We ran HSE06@PBE on Sr2SnS4 (Ama2, orthorhombic) and found that its calculated widest band gap in the vicinity of the Fermi level is 3.463 eV and its calculated electronic gap between occupied and empty levels is 3.463 eV.
We ran HSE06@PBE on a neutral Se vacancy (next to 3 Ge) in ordered Sn0.25Ge0.75Te0.25Se0.75 (Pm, monoclinic) (supercell of 32 atoms) and found that its calculated widest band gap in the vicinity of the Fermi level is 0.763 eV and its calculated electronic gap between occupied and empty levels is 0.763 eV.
We ran DFT (PBE) on N substituting for O (site 3 of 3) in Pb2ZrGeO6 (I4mm, tetragonal) (doped with 16.7% nitrogen) and found that its calculated widest band gap in the vicinity of the Fermi level is 1.453 eV and its calculated electronic gap between occupied and empty levels is 0.000 eV.
We ran HSE06 hybrid DFT on Ga substituting for Cd in Cd2ZnCl6 (P-3m1, trigonal) (doped with 25% gallium) and found that its calculated widest band gap in the vicinity of the Fermi level is 2.377 eV, its calculated electronic gap between occupied and empty levels is 0.809 eV, its total spin moment ms of the cell is 0.983 μB and its largest single-site spin moment (m_max) is 0.459 μB.
When a neutral Rh vacancy in spinel MgRh2O4 (supercell of 28 atoms) is calculated with HSE06 hybrid DFT, the calculated widest band gap in the vicinity of the Fermi level is 0.977 eV, the calculated electronic gap between occupied and empty levels is 0.846 eV, the total spin moment ms of the cell is 1 μB and the largest single-site spin moment (m_max) is 0.623 μB.
We ran DFT (PBE) on neutral interstitial F in argutite (germanium(IV) oxide) (supercell of 24 atoms) and found that its calculated widest band gap in the vicinity of the Fermi level is 1.171 eV and its calculated electronic gap between occupied and empty levels is 1.171 eV. Experimentally, undoped GeO2 (rutile, P42/mnm) has a band gap of 4.68 eV (10 K, optical absorption).
When Cl substituting for Se (site 1 of 3) in ordered In0.25Ga0.75Se0.75S0.25 (P3m1, trigonal) (1/12 substitution) is calculated with DFT-LDA (remark: doubtful: the moment doesn't fit the electron count, so bands are partly filled on this k-mesh), the calculated widest band gap in the vicinity of the Fermi level is 0.393 eV and the calculated electronic gap between occupied and empty levels is 0.000 eV.
When In substituting for Ca in scheelite-type calcium selenate (1/4 substitution) is calculated with revPBE+D3(BJ) (remark: doubtful), the calculated widest band gap in the vicinity of the Fermi level is 1.132 eV.